| Formula | Symmetry | Method | Result | measured |
|---|---|---|---|---|
| brannerite-type ZnV$_2$O$_6$ | - | r²SCAN | bulk modulus 60 GPa | bulk modulus = 129 GPa (monoclinic ambient phase, 300 K, high-pressure synchrotron powder XRD) |
| NaC$_2$N$_3$ | P2$_1$/c, no. 14 | r²SCAN | nearest neighbours (C–N) 1.17 Å; nearest neighbours (Na–N) 2.38 Å | - |
| intermetallic La$_6$GaAl | I4/mmm, no. 139 | r²SCAN | volume 33.0 Å³/atom | - |
| intermetallic Fe$_6$RhIr | P4/mmm, no. 123 | r²SCAN | interband ε2 (3 eV) 18; interband ε2 (5 eV) 7.1 | - |
| nickel gallium sulfide (NiGaS$_2$) | R3m, no. 160 | r²SCAN | permittivity at 633 nm (ε1) 4.6; permittivity at 633 nm (ε2) 5.6 | - |
| Zn2GaAl | Pmma | r²SCAN | elastic constant (C11) 126 GPa; elastic constant (C12) 67.7 GPa; elastic constant (C13) 54.5 GPa; elastic constant (C22) 117 GPa; elastic constant (C23) 53.1 GPa; elastic constant (C33) 149 GPa | - |
| calcium scandium sulfide (CaSc$_5$S$_6$) | C2/m, no. 12 | r²SCAN | absorption of a small sphere in water (400 to 700 nm) 47 μm²/μm³; absorption of a small sphere in water (700 to 1350 nm) 6.7 μm²/μm³ | - |
| lead palladium protactinium selenide (PbPdPaSe$_3$) | P2$_1$/m, no. 11 | r2SCAN+rVV10 | mean Bader charge (Pb) 0.88 e; mean Bader charge (Pd) -0.19 e; mean Bader charge (Pa) 2.04 e; mean Bader charge (Se) -0.91 e | - |
| cesium yttrium scandium selenide (Cs$_4$Y$_3$ScSe$_8$) | R-3m, no. 166 | r2SCAN+rVV10 | mean electron mass 0.61 m_e | - |
| intermetallic Nb$_{10}$Mo | C2/m, no. 12 | r²SCAN | energy of formation -0.02 eV/atom | - |
| KAu2UI8 | P-1 | r2SCAN+rVV10 | band centre from the valence band top (filled shells, U 5f) -1.31 eV; electrons per atom (filled shells, I 5p) 5.2; band centre from the valence band top (filled shells, I 5p) -2.27 eV | - |
| intermetallic Au$_3$InBi | P2$_1$/m, no. 11 | r²SCAN | quadrupole coupling size (Bi) 287 MHz; highest NQR line (Bi) 47.3 MHz | - |
| MgAg4Au5 | P4/mmm | r²SCAN | states at Fermi level with spin-orbit coupling 0.27 per eV per atom | - |
| sodium indium tungsten fluoride (NaIn$_2$WF$_8$) | C2/m, no. 12 | r2SCAN+U | nearest neighbours (W–F) 1.95 Å; nearest neighbours (In–F) 2.21 Å; nearest neighbours (Na–F) 2.28 Å | - |
| intermetallic Sr$_2$Bi$_3$ | Pnna, no. 52 | r2SCAN+rVV10 | states at Fermi level with spin-orbit coupling 0.30 per eV per atom | - |
| SrRh$_2$(P$_2$O$_7$)$_2$ | P-1, no. 2 | r²SCAN | hole mass (at 9° from [11−1]) 1.7 m_e; hole mass (at 6° from a) 3.0 m_e; hole mass (at 14° from [111]) 35 m_e | - |